HfNbCN (R3m) by LDA => volume 11.1 Å³/atom
Li4NbO4 (I4/m), +1% uniaxial strain along [100] by PBE => density of states within about 0.2 eV of the Fermi level 0.031 states/eV per atom, energy relative to the unstrained cell 0.245 meV/atom, uniaxial stress, positive in tension 0.792 GPa
TiSiO4 (F-43m), started as I-4 by PBEsol => static dielectric constant 4.9 [lab value: Ti0.5Si0.5O2 (alloy): static permittivity = 23 (sol-gel film calcined at 600 C, 0.5 kHz to 13 MHz, approximate)]
GaScO3 (R3c), uniaxially strained by -1.6% along [11-20] by PET-OMAD-S (machine-learned potential) => energy relative to the unstrained cell 1.720 meV/atom, uniaxial stress, positive in tension -3.254 GPa
HfZrMo2N4 (Pmm2) by r2SCAN => density of states within about 0.2 eV of the Fermi level 0.246 states/eV per atom
SrBaHf2O6 (P4/mmm), uniaxially strained by -1.5% along [110] by LDA => energy relative to the unstrained cell 2.642 meV/atom, uniaxial stress, positive in tension -3.949 GPa
HfZrTa3NbC6 (Cm) by optB88-vdW => calculated band gap 0.00 eV
ordered Sn2.5Ge0.5C2 (R3m), under 5 GPa pressure by SevenNet-0 (machine-learned potential) => volume 17.6 Å³/atom
CsNaPb2Br6 (P4/mmm) by WC => hole mass (harmonic mean over directions) 0.144 m_e
NbIr3 (Pm-3m) by r2SCAN+rVV10 => volume 14.7 Å³/atom [lab value: volume = 14.75 Å³/atom (diffraction)]
ordered Sn0.5Ge0.5 (I-4m2) by MACE-MPA-0 (machine-learned potential) => formation energy 0.15 eV/atom
Sn4GeS5Se5 (P3m1) by PBE+D3(BJ) => lattice constant a 3.705 Å, lattice constant c 29.35 Å, density 5.249 g/cm³, mean distance to the nearest neighbour 2.616 Å, shortest distance from S to its first shell of neighbours 2.517 Å, longest distance from S to its first shell of neighbours 2.597 Å
GaAsP2Se6 (P21) by rev-vdW-DF2 => volume 24.7 Å³/atom
Sr2ZrNbO6 (P4/mmm) by PBE (remark: doubtful: it includes the strain energy of another functional's geometry) => formation energy -3.01 eV/atom
Pb3C2Ge (P3m1) by revTPSS => density of states within about 0.2 eV of the Fermi level 0.229 states/eV per atom
In2GaAlP4 (P1), Cm site ordering, fraction of unlike pairs = 54% by PBE+D3(BJ) => volume 22.9 Å³/atom
ordered AlP0.5As0.5 (R3m), uniaxially strained by -1.5% along [0001] by PBEsol (remark: without LO-TO splitting) => highest zone-center phonon 425 cm-1
ZrMoSi2 (Pmmm) by PET-OMAD-S (machine-learned potential) (remark: without LO-TO splitting) => highest zone-center phonon 431 cm-1
ordered Ge0.3Si0.7 (Cm), shear strain of +4.5% between the [001] and [010] directions by PBE0@PBE => calculated smallest direct gap 2.057 eV
NaBi2 (Fd-3m) by SevenNet-0 (machine-learned potential) => shear modulus (Hill average) 4.48 GPa, Young's modulus (Hill average) 12.71 GPa, elastic constant C11 28.73 GPa, elastic constant C12 24.92 GPa, elastic constant C44 7.84 GPa, Poisson's ratio (Hill average) 0.419
vacancy-ordered double perovskite rubidium hexachlorostannate, uniaxially strained by -3% along [110] by HSE06 => calculated band gap 3.73 eV [lab value: unstrained Rb2SnCl6 (Fm-3m): optical gap = 4.42 eV (powder, diffuse reflectance)]
Ni2SeO (P4/mmm) by PBE => calculated band gap 0.00 eV
LaNi2Sn2 (I4/mmm), under 4 GPa pressure by PBEsol => volume 19.5 Å³/atom
MoSeTe, freestanding sheet by HSE06 (remark: doubtful) => electron affinity 3.19 eV
4H-BaSrMn2O6, (0001)-plane biaxial strain: +3% by PBEsol (remark: not the ground state; doubtful) => energy relative to the unstrained cell 17.34 meV/atom
V2TaTiC4 (P2/c), (100)-plane biaxial strain: -0.75% by PBE => density of states within about 0.4 eV of the Fermi level 0.416 states/eV per atom, energy relative to the unstrained cell 2.129 meV/atom, mean in-plane stress, positive in tension -4.677 GPa
cesium magnesium trichloride (R-3m) by PBEsol => volume 26.8 Å³/atom
A-lanthanum(III) oxide, uniaxially strained by +2% along [0001] by PBE => energy relative to the unstrained cell 1.726 meV/atom, uniaxial stress, positive in tension 1.837 GPa
FePtNi6 (Fm-3m) by EAM (force field) => volume 11.1 Å³/atom
MgSnO2 (P4mm), at 2 GPa by PBE+D3(BJ) => lattice constant a 3.844 Å, density 4.592 g/cm³, mean distance to the nearest neighbour 2.049 Å, shortest distance from O to its first shell of neighbours 1.996 Å, longest distance from O to its first shell of neighbours 2.208 Å, change in volume -7.441 %
Zr2WMoN4 (Cm), (001)-plane biaxial strain: -1% by PET-OMAD-S (machine-learned potential) => volume 10.8 Å³/atom
VSn3S8, sheet, +1.5% biaxial strain in its plane by RPBE (remark: doubtful: the cells may be in different spin or electronic states, so their differences needn't come from the stated change) => work function 6.17 eV